Calculated properties

thortveitite (Sc2Si2O7) [C2/m, No. 12], Bi incorporated on the Si sublattice (Bi_{Si}), 1 out of 8
functional: DD-PBE0
remark: doubtful
calculated widest gap near the Fermi level: 3.006 eV

Ge7SSe2Te4 [Cm, No. 8]
functional: LDA
calculated widest gap near the Fermi level: 0.335 eV
calculated gap between filled and empty levels: 0.335 eV

YInAl2N4 [I-4, No. 82]
functional: HSE06
calculated widest gap near the Fermi level: 3.000 eV
calculated gap between filled and empty levels: 3.000 eV

β-CaB2H8 [P42/m, No. 84], Sr incorporated on the Ca sublattice (Sr_{Ca}), 1 out of 4
functional: RS-DDH
calculated widest gap near the Fermi level: 8.035 eV
calculated gap between filled and empty levels: 8.035 eV

Cs2SnSb2 [C2/c, No. 15]
functional: HSE06
calculated widest gap near the Fermi level: 1.261 eV
calculated gap between filled and empty levels: 1.261 eV

wurtz-stannite MgCu2SiS4
functional: LDA
calculated widest gap near the Fermi level: 1.614 eV
calculated gap between filled and empty levels: 1.614 eV
measured: band gap 3.2 eV (orthorhombic)

ordered Mg0.5Cd0.5S [P3m1, No. 156]
functional: HSE06
calculated widest gap near the Fermi level: 2.896 eV
calculated gap between filled and empty levels: 2.896 eV

Sr2Zn2Sb2O [P63/mmc, No. 194], neutral Sr on the Zn site (Sr_{Zn}), calculated in a cell of 42 atoms
functional: HISS
calculated widest gap near the Fermi level: 1.259 eV
calculated gap between filled and empty levels: 1.259 eV

alpha-PbO2, Nb incorporated on the Pb sublattice (Nb_{Pb}), x_Nb = 25%
functional: WC
calculated widest gap near the Fermi level: 0.278 eV
calculated gap between filled and empty levels: 0.000 eV
measured: undoped PbO2 (β, P42/mnm): optical gap 1.7 eV

Sn2Nb2O7 [C2/m, No. 12]
functional: GW (G₀W₀@HSE06)
calculated widest gap near the Fermi level: 3.694 eV
calculated gap between filled and empty levels: 3.694 eV
measured: Sn2Nb2O7 (Fd-3m): band gap 2.3 eV (powder, diffuse reflectance absorption edge)

KCu3Se2 [C2/m, No. 12]
functional: r²SCAN+rVV10
calculated widest gap near the Fermi level: 0.367 eV
calculated gap between filled and empty levels: 0.367 eV

Mg2ZnS2Se [Cmc21], Cu substituting for Zn, 1 in 8
functional: BLYP
calculated widest gap near the Fermi level: 2.494 eV
calculated gap between filled and empty levels: 0.032 eV

MgCd4Zn3S8 [Cm, No. 8], Cu incorporated on the Cd sublattice (Cu_{Cd}) (site 3 of 4), x_Cu = 12.5%
functional: r²SCAN
remark: doubtful: the moment doesn't fit the electron count, so bands are partly filled on this k-mesh
calculated widest gap near the Fermi level: 1.632 eV
calculated gap between filled and empty levels: 0.000 eV

8H-SiC [P63mc, No. 186]
functional: LDA
calculated widest gap near the Fermi level: 1.723 eV
calculated gap between filled and empty levels: 1.723 eV
measured: band gap 2.86 eV (8H, indirect, exciton gap)

K2Cu3Se4O12 [P-1, No. 2], neutral Se-site vacancy (V_{Se}) (site 1 of 2), calculated in a cell of 42 atoms
functional: B3PW91
remark: doubtful
calculated widest gap near the Fermi level: 2.119 eV
calculated gap between filled and empty levels: 2.119 eV
net spin moment of the cell: 4 μB
largest spin moment on one atom: 0.738 μB

Sr3Hf2O7 [Ccce, No. 68], P incorporated on the O sublattice (P_{O}) (site 2 of 3), 1 out of 14
functional: r²SCAN+D3(BJ)
calculated widest gap near the Fermi level: 3.403 eV
calculated gap between filled and empty levels: 0.000 eV